Simulation summary

Cd2MgZn3S2Se4 [P1]
functional: PBEsol+U
remark: doubtful: it includes the strain energy of another functional's geometry
mixing energy relative to CdZn2SSe2 and CdMg2SSe2 in the Imm2 structure: 4.916 meV atom⁻¹

CuPt-type In0.5Ga0.5P
functional: DFT (LDA)
calculated E_gap: 0.69 eV
measured: band gap = 1.8 eV (spontaneously ordered sample, approximate value)

TaTiB4 [Pmmm], superlattice with 1/1 periodicity
functional: DFT (PBEsol)
calculated E_gap: 0.00 eV

Li2GeF6 [P-31m]
functional: DFT (r2SCAN)
mean atomic volume: 9.5 A^3/atom
measured: Li2GeF6 (P321): volume = 10.48 Å³/atom (diffraction)

ordered AlAs0.25Sb0.75 [Pmm2], in the unit cell of Ga4AsSb3
functional: DFT (LDA)
calculated E_gap: 0.78 eV

Ta2V2AlSn [C2/m]
functional: OFR2
mean atomic volume: 16.1 A^3/atom

Cs2Na2SeTe [P4mm]
functional: DFT (PBEsol)
average ε_∞: 4.373
directionally averaged long-wavelength refractive index: 2.091
birefringence (n_e − n_o): -0.019

LaPdO4 [P-1]
functional: DFT (r2SCAN)
remark: doubtful: the cells may be in different spin or electronic states, so their differences needn't come from the stated change; without LO-TO splitting
highest optical phonon frequency at Γ: 929 1/cm

BaZn2GaGe [I-4m2]
functional: LDA+SOC
DOS within ~0.2 eV of E_F: 0.419 states/eV per atom

Si2CGe [Fmm2]
functional: DFT (PBEsol)
bulk elastic modulus: 113 GPa

Hf2ZnGa [P4/mmm]
functional: DFT (PBEsol)
mean atomic volume: 17.5 A^3/atom

Sb2S5 [C2/c]
functional: DFT (r2SCAN)
mean atomic volume: 25.3 A^3/atom

HfFeIrIn [F-43m], +1.2% biaxial strain in the (110) plane
functional: hybrid DFT (HSE06)
remark: doubtful
calculated minimum direct band gap: 0.684 eV

delafossite PdCoO2 [R-3m], +3.6% shear deformation between [11-20] and [1-100]
functional: AM05
DOS within ~0.2 eV of E_F: 0.207 states/eV per atom
average Fermi velocity: 4.152 10⁵ m/s
strain energy per atom: 3.658 meV atom⁻¹
shear component of the stress tensor: 3.315 GPa

Sn4P5N3 [R3]
functional: PET-OMAD-S (machine-learned potential)
Voigt–Reuss–Hill shear modulus: 44.44 GPa
Hill-averaged Young's modulus: 113.5 GPa
maximum phonon frequency at Γ (simulation cell): 701.1 1/cm
mixing energy relative to SnN2 and SnP2 in the Pa-3 structure: 61.55 meV atom⁻¹
ν_H: 0.277
polycrystalline longitudinal sound velocity: 5.112 km/s

Cs3In2I5 [C2/m]
functional: BLYP
electron band mass: 0.83 mₑ

MgLa3Y2 [P4/mmm], -1.5% strain applied along the [110] axis
functional: DFT (r2SCAN)
remark: doubtful: it relaxed to a cell whose proportions differ from the given one's by over 8%
DOS within ~0.2 eV of E_F: 1.411 states/eV per atom
strain energy per atom: 0.485 meV atom⁻¹
uniaxial stress σ (positive in tension): -0.276 GPa

CaScCu2Ge2 [P-3m1]
functional: SevenNet-0 (machine-learned potential)
mean atomic volume: 18.5 A^3/atom

InB3P3Sb [P3m1]
functional: SevenNet-0 (machine-learned potential)
remark: without LO-TO splitting
highest optical phonon frequency at Γ: 607 1/cm

Cd3Zn3S2Te4 [P3m1]
functional: PET-OMAD-S (machine-learned potential)
wavenumber of the lowest-lying optical phonon at the Brillouin zone centre (negative if imaginary): 22.01 1/cm

InGaAl2N4 [Amm2]
functional: DFT (LDA)
calculated minimum direct band gap: 1.887 eV

ordered AgGa1.5Al1.5 [R32]
functional: r²SCAN+SOC
mean atomic volume: 17.0 A^3/atom

Al4ZrSiO10 [Amm2]
functional: r²SCAN+D3(BJ)
directionally averaged hole effective mass (harmonic mean): 1.337 mₑ
maximum phonon frequency at Γ (simulation cell): 940.1 1/cm
mixing energy relative to Al2SiO5 and Al2ZrO5 in the Cmcm structure: 23.31 meV atom⁻¹

Mg3Pt2Au [P4/mmm]
functional: AM05
DOS within ~0.2 eV of E_F: 0.244 states/eV per atom
Voigt–Reuss–Hill shear modulus: 52.31 GPa
Hill-averaged Young's modulus: 136.8 GPa
elastic stiffness coefficient c11: 185.2 GPa
elastic stiffness coefficient c12: 77.43 GPa
elastic stiffness coefficient c13: 100.6 GPa